Computed values

lanthanum zirconate pyrochlore by rVV10 => bulk modulus 158 GPa; vs lab value: bulk modulus 168 GPa (powder, synchrotron XRD in a diamond anvil cell)
Ca3Cr2Si3O12 (Ia-3d) by r2SCANh => bulk modulus 166 GPa; vs lab value: bulk modulus 162 GPa (300 K, Brillouin scattering)
chrysoberyl (beryllium aluminum oxide) by HSE06 hybrid DFT => bulk modulus 238 GPa; vs lab value: bulk modulus 240 GPa (single crystal, aggregate average of measured single-crystal elastic constants)
thulium orthophosphate (#141) by rVV10 => bulk modulus 154 GPa; vs lab value: bulk modulus 135 GPa (zircon, high-pressure powder XRD)
B2 RuAl (Pm-3m) by RPBE => bulk modulus 195 GPa; vs lab value: bulk modulus 208 GPa
face-centered cubic metallic lead by revPBE+D3 => bulk modulus 46 GPa; vs lab value: bulk modulus 45.8 GPa
rocksalt vanadium mononitride by PBE+U => bulk modulus 220 GPa; vs lab value: VN (Fm-3m): bulk modulus 267.7 GPa (film, from elastic constants measured by line-focus acoustic microscopy)
calcium tungsten oxide (#88) by HSE06+D3 => bulk modulus 86 GPa; vs lab value: bulk modulus 74 GPa (scheelite, powder, ADXRD in diamond-anvil cell)
PbAlO(BO3) (#62) by LAK => bulk modulus 89 GPa
B2 TiNi (Pm-3m) by r2SCAN+D4 => bulk modulus 176 GPa; vs lab value: bulk modulus 140 GPa (B2)
rutile cobalt fluoride by B3LYP => bulk modulus 105 GPa; vs lab value: bulk modulus 104 GPa (at room temperature, by x-ray diffraction under pressure)
half-Heusler hafnium nickel tin (#216) by revPBE => bulk modulus 121 GPa